Q: What does r2SCAN+D3(BJ) give for GaS in R-3m (-0.5% uniaxial strain along [0001])?
A: The mean transverse strain is 0.044 %.

Experiment gives CdO (Fm-3m) a volume of 12.95 Å³/atom (diffraction).
Q: What does LDA give for hexagonal CdO (cadmium monoxide) in P6$_{3}$/mmc?
A: The volume is 14.8 Å³ per atom.

Task: estimate the PBEsol result for HfTaSi2C4 in P3m1.
Answer: lowest optical phonon at the zone centre (negative if imaginary) 52.43 cm⁻¹

Task: estimate the HSE06 result for tetragonal In$_{4}$BAs$_{5}$ in I$\bar{4}$.
Answer: calculated band gap 0.85 eV